formula  space group  method  remark  result  measured
Ce4N2Te2S  C2/m  HSE06  -  calculated least direct gap 0.70 eV  -
CaCuNiF6  P42nm  HSE06  -  calculated least direct gap 4.27 eV  -
monoclinic cesium tin chloride  P2_1/c  HSE06  -  calculated least direct gap 3.61 eV; calculated band gap with spin-orbit coupling 3.55 eV; calculated least direct gap with spin-orbit coupling 3.55 eV  optical gap = 3.33 eV (at room temperature, by UV-visible absorption spectroscopy, on a powder)
Be3AlH9  Cc  HSE06  -  calculated least direct gap 5.41 eV; calculated band gap with spin-orbit coupling 5.31 eV  -
C6H6O7  P2_12_12_1  HSE06  -  calculated least direct gap 6.28 eV; calculated band gap with spin-orbit coupling 6.26 eV  -
Rb3RuO3  Cmcm  HSE06  -  calculated least direct gap 2.51 eV  -
CsRbPtF6  P-31c  HSE06  -  calculated least direct gap 5.09 eV; calculated band gap with spin-orbit coupling 4.79 eV; calculated least direct gap with spin-orbit coupling 4.79 eV  -
Rb4PbP2Se8  Ibam  r2SCAN+rVV10  -  calculated least direct gap 2.19 eV; calculated band gap with spin-orbit coupling 1.82 eV  Rb4PbP2Se8 (orthorhombic): band gap = 2.22 eV
Na5BiO5  C2/m  r2SCAN  -  calculated least direct gap 1.64 eV; calculated band gap with spin-orbit coupling 1.56 eV  -
CaCuGe2O6  P2_1/c  HSE06  -  calculated least direct gap 4.18 eV  -
MgZn4Co6O16  Cm  r2SCAN+U  -  calculated least direct gap 0.15 eV  -
BaAl2As2  P21/c  HSE06  -  calculated least direct gap 1.68 eV; calculated band gap with spin-orbit coupling 1.51 eV  -
CoSCl  C2/m  HSE06  -  calculated least direct gap 2.54 eV; calculated band gap with spin-orbit coupling 2.43 eV  -
CsAt2  I4/mmm  HSE06  -  calculated least direct gap 1.86 eV; calculated band gap with spin-orbit coupling 1.34 eV; calculated least direct gap with spin-orbit coupling 1.34 eV  -
TmAcNpO6  P-31c  HSE06  4f levels left out  calculated least direct gap 3.95 eV  -
AgHg(SO4)2  C2/m  r2SCAN  -  calculated least direct gap 0.63 eV; calculated band gap with spin-orbit coupling 0.52 eV  -